Q: What does PBE0 give for As1 Co1 O4 (#30)?
A: The calculated band gap is 4.11 eV.

Q: What does evGW0@r²SCAN give for BaCu2Se2 (Pnma) (+1.2% biaxial strain in the (001) plane)?
A: The calculated band gap is 1.29 eV.
In experiments on BaCu2Se2 (Pnma), the optical gap is 1.8 eV (roughly, at room temperature, by optical transmission and diffuse reflectance, on a polycrystal).